DFT results

In experiments on TiB2 (P6/mmm) at ambient pressure, the shear modulus is 230 GPa (300 K), the Young's modulus is 540 GPa (ceramic, hot pressed), the C11 is 654.4 GPa (single crystal, 300 K) and the C12 is 48.98 GPa (single crystal, 300 K). In experiments on TiB2 (hexagonal, P6/mmm) at ambient pressure, the C13 is 99 GPa.
Q: What does DFT (PBEsol) give for AlB2-type titanium diboride (P6/mmm, No. 191) (at a pressure of 5 GPa)?
A: The density of states within about 0.2 eV of the Fermi energy is 0.123 states/eV per atom, the polycrystalline shear modulus in the Voigt-Reuss-Hill approximation is 283.1 GPa, the VRH Young's modulus is 637.7 GPa, the single-crystal elastic constant C11 is 711.4 GPa, the single-crystal elastic constant C12 is 80.36 GPa and the single-crystal elastic constant C13 is 123.9 GPa.

Q: What does r2SCAN meta-GGA give for the Ni-Ru-Al compound NiRu2Al (F-43m, No. 216)?
A: The density of states within about 0.2 eV of the Fermi energy is 1.185 states/eV per atom and the average vF is 1.629 10⁵ m/s.